crystal	space group	functional	volume [Å³ per atom]	expt.
Co2 Si2 Y1	I4/mmm, #139	r2SCAN	14.4	-
Mo5 Nb6 Ru1	Immm, #71	r2SCAN	16.5	-
Au6 Ba1 Mg12	R3̄m, #166	r2SCAN	22.4	-
Li1 O4 Si1 Y1	Pnma, #62	r2SCAN	12.0	-
O12 Ru4 Sr3	I4/mmm, #139	r2SCAN	12.4	-
Cd2 Hg1	I4/mmm, #139	r2SCAN+rVV10	22.1	-
Hf1 Sb1 Te1	Immm, #71	r2SCAN	25.4	-
Cu2 Sn1 Zr1	Fm3̄m, #225	r2SCAN	16.4	-
Al1 O3 V1	R3̄, #148	r2SCAN+rVV10	9.2	-
Hg1 La3	P6₃/mmc, #194	r2SCAN	31.7	-
HfRuGe	P-62m	r2SCAN	16.2	-
L-LiTa₃O₈	-	r2SCAN+rVV10	11.3	LiTa3O8 (C2/c): volume 11.41 Å³/atom (diffraction)
Bi2AsS	R-3m	r2SCAN+rVV10	25.8	-
Hf2 N3 Sc1	P6₃/mmc, #194	r2SCAN	11.7	-
As2 Gd1 Ni2 Zr1	P3̄m1, #164	r2SCAN	17.3	-
Al1 N2 Y1	Pmc2₁, #26	HSE06	13.8	-
As4 Ta5	I4/m, #87	r2SCAN	18.5	volume 18.29 Å³/atom (diffraction)
Au1 Cs3 Sn4	Pmmn, #59	r2SCAN	43.9	-
O1 Ti12 Zr6	R3̄m, #166	r2SCAN	18.5	-
NpIn3	Pm-3m	r2SCAN	24.9	-
Ca1 O1	-	r2SCAN	13.8	volume 13.92 Å³/atom (300 K, diffraction)
Pb3 S4 Sr1	R3̄m, #166	HSE06+D3	25.7	-
Na1 O3 Ta1	R3c, #161	r2SCAN	11.8	Na1 O3 Ta1 (Pnma): volume 11.74 Å³/atom (diffraction)
Hf1 N5 Zr5	C2/m, #12	r2SCAN	13.1	-
Ga5 Mg1	P6/mmm, #191	r2SCAN+rVV10	19.2	-
La5GeSe4	I4/m	r2SCAN	29.1	-
Br48 Sb15 Sc1	Cm, #8	HSE06+D3	31.5	-
In2 O7 Pt2	Fd3̄m, #227	HSE06	11.2	-
Co2 U1	Fd3̄m, #227	r2SCAN	13.6	volume 14.16 Å³/atom (diffraction)
MgZnTe2	P-4m2	r2SCAN+rVV10	30.7	-
AuCu3-type YTl₃	-	r2SCAN	26.5	volume 25.71 Å³/atom (diffraction)
Ge1 Y1 Zr1	I4/mmm, #139	r2SCAN	23.0	-